Computed values

HSE gives Na3OCl [Pm-3m] (-1% biaxial strain in the (001) plane) a theoretical smallest valence-to-conduction band gap at the same k-point of 3.831 eV.
PBE0 gives Br1 F1 Na1 [No. 139] a theoretical smallest valence-to-conduction band gap at the same k-point of 3.089 eV.
PBE0@PBE predicts that a 2D slab of S1 Sb4 Se5 (uniaxial strain ε$_{yy}$ = +1.6%, y in-plane and ⊥ shortest lattice vector) has a theoretical smallest valence-to-conduction band gap at the same k-point of 2.290 eV.
HSE06@PBE predicts that InAgRb2Cl6 double perovskite (biaxially strained by -1% in the (001) plane) has a theoretical smallest valence-to-conduction band gap at the same k-point of 2.262 eV.
Experiment gives unstrained BaZr0.5Sn0.5O3 (alloy, Pm-3m) a band gap of 4.2 eV (UV-vis diffuse reflectance at room temperature). GW (G0W0 from PBE) gives Ba2ZrSnO6 [P4/mmm] (+3.6% biaxial strain in the (110) plane) a theoretical smallest valence-to-conduction band gap at the same k-point of 4.709 eV.
As measured, ZrO2 (monoclinic, P21/c) has a smallest direct gap of 5.3 eV (electron energy loss spectroscopy). GW (G0W0 from LDA) gives c-zirconium dioxide a theoretical smallest valence-to-conduction band gap at the same k-point of 5.364 eV.
GLLB-SC predicts that a 2D slab of Ge1 Sb2 Se1 Te3 has a theoretical smallest valence-to-conduction band gap at the same k-point of 1.248 eV.
In experiments on Ba2BiTaO6 (R-3), the band gap is 3.2 eV (film, 40 nm, optical absorption). GGA-PBE gives Ba2BiTaO6 [R-3] a theoretical smallest valence-to-conduction band gap at the same k-point of 2.624 eV.
HSE06@PBE predicts that Hf5 N8 Si1 [No. 82] (at 4 gigapascals) has a theoretical smallest valence-to-conduction band gap at the same k-point of 2.706 eV.
HSE06@PBE predicts that GeTe [P63/mmc] has a theoretical smallest valence-to-conduction band gap at the same k-point of 0.552 eV.
PBE0@PBE gives a 2D slab of tungsten disulphide a theoretical smallest valence-to-conduction band gap at the same k-point of 2.970 eV.
PBE0 gives Al2 As1 P1 [No. 160] (biaxially strained by +1.5% in the (11$\bar{2}$0) plane, cell otherwise fixed) a theoretical smallest valence-to-conduction band gap at the same k-point of 3.565 eV.
PBE+D3(BJ) predicts that Sb1 Sc1 Se2 Te1 [No. 160] has a theoretical smallest valence-to-conduction band gap at the same k-point of 0.629 eV.
GW (G0W0 from PBE) gives Mo1 S1 Te1 [No. 160] ((0001) in-plane biaxial strain of -3%) a theoretical smallest valence-to-conduction band gap at the same k-point of 1.386 eV.
HSE06@PBE predicts that Cs2 I6 K1 Sb1 [No. 225] has a theoretical smallest valence-to-conduction band gap at the same k-point of 2.995 eV.
GGA-PBE gives zinc-blende SiGe [No. 216] a theoretical smallest valence-to-conduction band gap at the same k-point of 1.286 eV.
LDA predicts that beryllium chloride [No. 225] has a theoretical smallest valence-to-conduction band gap at the same k-point of 1.779 eV.
HSE06@PBE predicts that a sheet of InGaSe2 has a theoretical smallest valence-to-conduction band gap at the same k-point of 2.527 eV.
HSE predicts that Pb4 S3 Se1 [No. 166] ((0001) in-plane biaxial strain of -3%) (remark: doubtful: the gap is so narrow that the bands may be crossed or inverted) has a theoretical smallest valence-to-conduction band gap at the same k-point of 0.489 eV.
HSEsol gives a 2D slab of gallium(II) sulfide a theoretical smallest valence-to-conduction band gap at the same k-point of 3.377 eV.
HSE06@PBE predicts that Cd6 S2 Se1 Te3 [No. 8] ((001) in-plane biaxial strain of -2%) has a theoretical smallest valence-to-conduction band gap at the same k-point of 1.300 eV.
Experimentally, Mo2Se3Te (alloy, P63/mmc) has an optical gap of 1.42 eV (1 layer, photoluminescence peak). GLLB-SC gives Mo2Se3Te [Pmm2] (-2.25% biaxial strain in the (010) plane) a theoretical smallest valence-to-conduction band gap at the same k-point of 0.951 eV.
GW (G0W0 from PBEsol) gives F6 In1 Y1 [No. 123] ((110) in-plane biaxial strain of +1.5%) a theoretical smallest valence-to-conduction band gap at the same k-point of 8.588 eV.
LAK gives Cd2 Pb1 S3 [No. 65] (in the unit cell of BaCd$_{2}$S$_{3}$) a theoretical smallest valence-to-conduction band gap at the same k-point of 1.508 eV.